First-principles data

1. orthorhombic Ta4Nb8O28BrF3 [Cmmm]: hybrid DFT (HSE06) calculated band gap 3.22 eV
2. rhombohedral Sc4HfN5 [R-3m]: DFT (r2SCAN) calculated band gap 0.00 eV
3. half-Heusler TmNiSb: hybrid DFT (HSE06) (remark: 4f levels left out) calculated band gap 0.41 eV [observed: band gap = 0.26 eV (polycrystal, 97% dense, Arrhenius fit of the intrinsic resistivity above 750 K)]
4. tetragonal CdSnBi2 [I-42d]: r2SCAN+rVV10 calculated band gap 0.00 eV
5. monoclinic Be2Ge2AsP3 [C2]: hybrid DFT (HSE06) calculated band gap 1.48 eV
6. tetragonal NaZn2InTe4 [I-42m]: r2SCAN+rVV10 calculated band gap 1.48 eV
7. orthorhombic Zn16Be16Te31S [Imm2]: HSEsol calculated band gap 2.43 eV
8. orthorhombic NaHoHf2O6 [Imm2]: hybrid DFT (HSE06) (remark: 4f levels left out) calculated band gap 6.07 eV
9. monoclinic Y2ZrO5 [P2_1/c]: hybrid DFT (HSE06) calculated band gap 6.15 eV
10. triclinic Ag2AuBr6 [P-1]: hybrid DFT (HSE06) calculated band gap 1.34 eV
11. SrZnOS [P63mc]: DFT (r2SCAN) calculated band gap 3.13 eV
12. Sn3GeO8 [Immm]: evGW0 calculated band gap 3.21 eV